Formula; Symmetry; Functional; Result; experiment
(111) V2MnCo3Ga2 surface; Pn-3m; r2SCAN; E_surf 2.68 J/m2; -
Ni5(TeO3)4Br2; C2/c; r2SCAN+U+rVV10; cell volume per atom 15.2 Å^3/atom; volume 15.45 Å³/atom (diffraction)